| formula | space group | case | theory | remark | result | measured |
|---|---|---|---|---|---|---|
| GeO2 | Pna21 | (010) surface, 14.3 Å film | PBEsol | - | surface energy per unit area 1.5 J/m2 | - |
| delafossite CuInO2 | R-3m | Bi substituting for Cu, 1 in 7 | r²SCAN | - | net spin magnetization integrated over the cell 1.926 μB; maximum site-projected spin moment 0.462 μB | - |
| spinel zinc gallium oxide | #227 | As-for-O substitution, 1 out of 16 | MACE-MPA-0 (machine-learned potential) | - | ΔE_sub 6.4 eV | - |
| Ba2AgZn3Sn4 | #115 | neutral Ba interstitial, vs. pure elements, 30 atoms/cell | PET-OMAD-S (machine-learned potential) | - | ΔE_f 3.3 eV | - |
| manganese(II) selenide | #119 | neutral Se interstitial, 32-site supercell | HSE06 | - | computed max. energy gap near E_F 0.984 eV; computed energy separation between the highest filled and lowest empty states 0.000 eV; net spin magnetization integrated over the cell 0.000 μB; maximum site-projected spin moment 4.422 μB | undoped MnSe (NaCl type, Fm-3m): band gap 2.5 eV |
| HfSe3 | P21/m | La substituting for Hf, 1 in 8 | r2SCAN+D3(BJ) | - | ΔE_sub -0.3 eV | - |
| VFeNiZn3 | #139 | - | r²SCAN | doubtful | volumetric mass density 7.839 g/cm^3; mean nearest-neighbour distance 2.559 Å; a-axis length 3.752 Å; c-axis lattice parameter 21.76 Å; average distance between Ni and its 12 nearest neighbours 2.585 Å; average distance between Fe and its 12 nearest neighbours 2.585 Å | - |
| Y4AsSe3 | #221 | neutral Y interstitial, vs. pure elements, 32 atoms/cell | PBEsol | - | ΔE_f 5.8 eV | - |
| LaGe5 | #71 | - | r²SCAN | - | a-axis length 3.985 Å; lattice parameter b 6.330 Å; c-axis lattice parameter 10.07 Å | a = 4.029, b = 6.307, c = 9.978 Å (single crystal, single-crystal X-ray diffraction, on the paper's own axes) |
| InSnCrF6 | #143 | two-dimensional structure, 1-layer slab | vdW-DF | - | cleaving energy 0.6 J/m2 | - |
| SrZrO3 | C2/c | (001) surface, 8.3 Å film | r²SCAN | - | computed bandgap 4.1 eV | - |
| Ta3Nb2VC6 | #12 | - | PBEsol | - | density of states within about 0.4 eV of the Fermi energy 0.392 states/eV per atom | - |
| Sn2Si3C2Ge3 | C2 | neutral Ge-on-C antisite, 30-atom cell, from the pure elements | r²SCAN | - | ΔE_f -0.2 eV | - |
| In2GaSb3 | C2/m | (001) surface, 16.8 Å film | PBEsol | - | mean nearest-neighbour distance 2.871 Å; z_max − z_min of the slab's atomic positions 14.54 Å; smallest interatomic separation 2.770 Å | - |
| MnNi3Ga2 | #164 | (11-20) slab, 8.1 Å thick film | PBEsol | - | surface energy per unit area 1.7 J/m2 | - |
| Y3PtPd2Sn3 | #189 | (10-10) slab, 19.3 Å thick film | HSE06 | - | density of states within about 0.2 eV of the Fermi energy 0.383 states/eV per atom | - |
| Cs3RbLi4Si2O8 | P1 | - | PBEsol | - | heat of formation -2.3 eV/atom | - |
| Ca3Ni4In4 | #217 | (001) slab, 7.7 Å thick film | PET-OMat-S (machine-learned potential) | - | surface energy per unit area 1.0 J/m2 | - |
| MgPd9Zn2 | #123 | Hg-for-Zn substitution, 1 out of 8 | r2SCAN+SOC | - | density of states within about 0.4 eV of the Fermi energy 0.815 states/eV per atom | - |
| PtCo2Ir2Al5 | #8 | - | PBEsol+DMFT | - | highest instantaneous on-site magnetic moment of the d electrons 1.366 μB | - |
| TiMo3Se3Te5 | #1 | neutral Ti-on-Mo antisite defect (next to 1 Se and 5 Te), 24-site supercell | HSE06 | - | density of states within about 0.4 eV of the Fermi energy 0.392 states/eV per atom | - |
| W3MoS6Se2 | Imm2 | Te substituting for Se, 1 in 4 | HSE06+D3(BJ) | - | computed max. energy gap near E_F 1.121 eV; computed energy separation between the highest filled and lowest empty states 1.121 eV | - |
| NiCo2Te4 | I41/amd | neutral Ni vacancy, 28-atom cell, from the pure elements | HSE06 | doubtful: it includes the strain energy of another functional's geometry | ΔE_f 0.5 eV | - |
| Ta5Nb3C4 | #8 | neutral C-site vacancy (next to 3 Nb and 3 Ta), vs. pure elements, 36 atoms/cell | r2SCAN+D3(BJ)-ATM | - | ΔE_f 3.3 eV | - |
| Pd8GaTe2 | #2 | - | PBEsol+DMFT | - | computed bandgap 0.0 eV | - |
| ScNb2Al | #123 | Mg-for-Sc substitution, 1 out of 8 | PBEsol | - | density of states within about 0.4 eV of the Fermi energy 0.841 states/eV per atom | - |
| Pb3CdSeTe3 | #38 | (010) slab, 13.2 Å thick film | HSE06 | - | z_max − z_min of the slab's atomic positions 12.87 Å; smallest interatomic separation 2.583 Å | - |
| CaBiS2Br | #12 | As-for-S substitution (4-fold site), 1 out of 12 | r²SCAN | - | a-axis length 13.46 Å; lattice parameter b 4.071 Å; c-axis lattice parameter 10.28 Å; average distance from the dopant site to its 4 nearest neighbors 2.913 Å; volume change per atom 1.940 % | - |
| Sb4Se3Te3 | #8 | two-dimensional structure, 1-layer slab | r2SCAN+rVV10 | doubtful | IP 5.3 eV | - |
| ZrTiPd2Cu2In2 | #115 | Sc-for-Zr substitution, 1 out of 4 | HSE06 | - | density of states within about 0.4 eV of the Fermi energy 0.374 states/eV per atom | - |
| Pd2Ni | - | (001) slab, film thickness ~12 Å, {110}-oriented with respect to the parent cubic axes, Pt in place of the outermost Pd | LDA | - | net magnetization 0.5 μB per atom | - |
| Fe4PdPtB4 | #83 | - | rMS-RPBEl | - | V/N 10 Å³/atom | - |